- hexagonal Ge1 Pd1 Ti1 [P-62m, hexagonal]: DFT-PBEsol energy of formation -0.8 eV per atom
- Fe3Co2 [C2/m]: PET-OMat-S (machine-learned potential) lowest optical phonon at the zone centre (negative if imaginary) 198.4 cm⁻¹
- rhombohedral C1 S1 Sc2 [R3m, rhombohedral]: DFT (LDA) calculated band gap 0.7 eV
- orthorhombic Al2 Ga1 P3 [Imm2, orthorhombic]: GFN1-xTB (tight binding) lowest optical phonon at the zone centre (negative if imaginary) 99.88 cm⁻¹
- hexagonal N6 Nb2 Ta2 W1 Zr1 [P-6, hexagonal]: DFT-PBE volume 12 Å³ per atom
- In4P3As [Amm2]: r²SCANh calculated band gap 1.0 eV
- wurtzite BeO, ε = +3% along [0001], all other strain components zero: DFT-PBEsol static permittivity 7 [experiment: unstrained BeO (P63mc): static permittivity = 6.5 (ceramic, at 1 MHz)]
- monoclinic Cr1 Mo1 O6 [P21/m, monoclinic]: AM05 mean electron mass 1.54 electron masses
- monoclinic Mo2 S3 Se1 [P21/m, monoclinic], ε_[010] = +1.5%, uniaxial: GFN1-xTB (tight binding) (remark: doubtful: it relaxed to a cell whose proportions differ from the given one's by over 8%) hole mass (harmonic mean over directions) 1.071 m_e, energy relative to the unstrained cell 1.615 meV/atom, uniaxial stress, positive in tension 1.841 GPa
- trigonal Hf1 Mo4 N6 Zr1 [P3m1, trigonal]: MACE-MPA-0 (machine-learned potential) energy of formation -0.6 eV per atom
- trigonal Al2 As1 In1 Sb2 [P3m1, trigonal]: DFT (LDA) (remark: doubtful: the gap is so narrow that the bands may be inverted) mean electron mass 0.04 electron masses
- rock-salt PbSe: DFT-PBEsol lattice constant a 6.099 Å, density 8.379 g/cm³, mean distance to the nearest neighbour 3.049 Å, shortest distance from Se to its first shell of neighbours 3.049 Å, longest distance from Se to its first shell of neighbours 3.049 Å [experiment: a = 6.12 Å (cF8), density = 8.15 g/cm³ (cubic)]
- cubic Co1 La2 O6 Zr1 [Fm-3m, cubic]: r²SCAN+rVV10 (remark: not the ground state) volume 13 Å³ per atom
- tetragonal Fe1 Ni1 [P4mm, tetragonal]: DFT-r2SCAN net moment 1.7 μB per atom [experiment: Fe0.5Ni0.5 (alloy, Fm-3m): saturation moment per atom = 1.69 μB (experimental value quoted from Swartzendruber et al.)]
- tetragonal Ba2 O6 Ti1 Zr1 [P4/mmm, tetragonal], pressure: 8 GPa: DFT-PBEsol (remark: doubtful) hole mass (harmonic mean over directions) 1.129 m_e
- rhombohedral Se7 Te1 Zn8 [R3m, rhombohedral]: DFT-PBEsol volume 23 Å³ per atom
- orthorhombic Br2 Cl4 K2 Ti1 [Imm2, orthorhombic]: DFT-PBEsol (remark: doubtful) hole mass (harmonic mean over directions) 0.900 m_e
- PbSn4Te5 [I4/mmm]: DFT-r2SCAN volume 33 Å³ per atom
- trigonal Ge2 Si1 [P3m1, trigonal], ε = +1.5% along [11-20], all other strain components zero: DFT-PBEsol (remark: doubtful: the k-points may have missed a band edge, or a crossing of bands) calculated band gap 0.3 eV
- cubic Ag1 Ga1 Li1 Pt1 [F-43m, cubic]: DFT-PBE density of states within about 0.2 eV of the Fermi level 0.335 states/eV per atom, mean Fermi velocity 9.666 10⁵ m/s
- cubic Al1 Rh1 [Pm-3m, cubic], at the lattice parameters of NiAl: DFT-r2SCAN (remark: without LO-TO splitting) top optical phonon 370 cm⁻¹
- tetragonal Mn3 Ni1 P1 [P4/mmm, tetragonal]: DFT-r2SCAN (remark: not the ground state) density of states within about 0.2 eV of the Fermi level 0.514 states/eV per atom, spin polarisation near the Fermi level -34.37 %, largest spin moment on one atom 3.910 μB
- cubic Eu3 Ge4 Pd4 [I-43m, cubic]: PBE+U lattice constant a 7.871 Å
- trigonal Hf1 S2 Se2 Sn1 [P3m1, trigonal], biaxial ε_∥ = -1.5%, (0001) plane: DFT-PBEsol mean electron mass 0.43 electron masses
- 4H-ZnS [P63mc, hexagonal], +1.5% biaxial strain in (0001), no Poisson relaxation: HSE06@PBE calculated smallest direct gap 3.442 eV [experiment: unstrained ZnS (4H, P63mc): band gap = 3.85 eV]
- trigonal Mo1 S3 Sb1 [P3m1, trigonal]: rev-vdW-DF2 energy of formation -0.2 eV per atom
- orthorhombic Ag1 Mn1 O4 Rh1 [Imma, orthorhombic]: PBE+U largest spin moment on one atom 3.970 μB
- tetragonal Bi1 O6 Rb1 Ru2 [P4/mmm, tetragonal]: optB86b-vdW density of states within about 0.2 eV of the Fermi level 0.511 states/eV per atom
- Nowotny–Juza LiZnP, ε_[001] = +1%, uniaxial: DFT-PBE energy relative to the unstrained cell 0.499 meV/atom, uniaxial stress, positive in tension 1.109 GPa
- tetragonal Ga1 N2 Y1 [P-4m2, tetragonal], ε = +1.5% along [001], all other strain components zero: DFT-PBE calculated band gap 0.4 eV
- cubic CaZrO3 [Pm-3m, cubic]: TASK calculated smallest direct gap 4.868 eV
- tetragonal Cd2 S1 Te1 [P-4m2, tetragonal]: PET-OMat-S (machine-learned potential) (remark: without LO-TO splitting) top optical phonon 221 cm⁻¹